First-principles data

With DD-RSH-CAM with spin-orbit coupling, we obtain for NaI (#166) a calculated energy gap of 5.78 eV. When NaI (phase not stated) is measured, the band gap is 5.9 eV (single crystal, direct).

Calculations on Cs2SnSbAs (#12) (temperature: 300) with Boltzmann equation in r2SCAN yield an average lattice thermal conductivity at 300 K (r2SCAN) of 0.43 W m-1 K-1, a smallest eigenvalue of the κL tensor at 300 K (r2SCAN-BTE) of 0.27 W m-1 K-1, a ratio of κL in the most conductive direction to that in the least conductive at 300 K (Boltzmann transport, r²SCAN) of 2.58, an average frequency-normalised phonon linewidth at 300 K (Boltzmann transport, r2SCAN) of 5.4 % and a relative coherence contribution to the lattice thermal conductivity at 300 K (BTE, r2SCAN) of 17 %.

Calculations on xenotime-type ScPO4 with HSE06 yield a calculated energy gap of 6.73 eV. Experimentally, it has a band gap of 7.2 eV.

Calculations on YCCl (C2/m) with GGA-PBE yield a ρ of 3.42 g/cm3, a decomposition energy (negative if stable) of 26 meV per atom, a cohesive energy of 5.78 eV per atom and a density of states at the Fermi level of 0.26 per eV per atom.

With GGA-PBEsol, we obtain for ScAgSb2 (#129) a cell volume per atom of 21.8 Å3/atom.

With r2SCAN+rVV10, we obtain for KNa3H4 (R-3m) a cell volume per atom of 15.5 Å3/atom.

Calculations on Os2B3 (#194) with r²SCAN yield a cell volume per atom of 9.6 Å3/atom.

With a calculation of effective masses (r2SCAN on HSE06's structure, without spin-orbit coupling), we obtain for ZnInPS (#31) a mean hole effective mass mh* of 0.42 mₑ, an electron density-of-states effective mass of 0.15 mₑ, an electron effective mass in the lightest direction of 0.14 mₑ, an effective electron mass mn* in the direction of largest mass of 0.16 mₑ, a splitting between the lowest and next conduction bands at the conduction band minimum of 0.59 eV and a hole DOS mass of 0.72 mₑ.

With r²SCAN, we obtain for ZrTiNi (#74) a calculated energy gap of 0.00 eV.

With HSE06, we obtain for Cs2HgPdCl6 (I4/mmm) a calculated smallest direct band-gap energy Eg,dir of 2.40 eV.

With GGA-PBE, we obtain for YZn12 (#139) a spin polarization of the current (negative for minority spin) of 0.0 % and a plasma frequency anisotropy (ωp,max − ωp,min) of 1.74 eV.

Calculations on MgAg2Zn (#225) with linear response in PBEsol yield an electron-phonon coupling constant of 0.31.

With GGA-PBE, we obtain for Sc2RuIn (Fm-3m) an E_f of -0.44 eV per atom.

With r²SCAN, we obtain for MgPd2Al2 (#164) a magnetic moment of 0.00 μB per atom.

With r2SCAN, of the electrons alone, at long wavelengths, we obtain for KPt2S3 (#166) an optical birefringence of 1.133 and an optical index n of 2.773.

With a learned potential, harmonic, on a structure that the potential relaxed and DFT didn't, we obtain for Na5Li3Nb8O24 (R3) a minimum optical mode frequency at Γ from a machine-learning force field (MLFF, imaginary modes negative) of 59 1/cm, a ML-potential frequency of the top Gamma-point phonon excluding the LO shift of 932 1/cm, a MLIP-predicted frequency of the softest cell-doubling mode (negative for an unstable mode) of 28 1/cm, a MLIP minimum phonon frequency ω_min (negative if imaginary, otherwise 0) of 0 1/cm, a highest phonon wavenumber calculated with a machine-learning force field of 956 1/cm and an average vibrational frequency calculated with a machine-learned force field of 356 1/cm.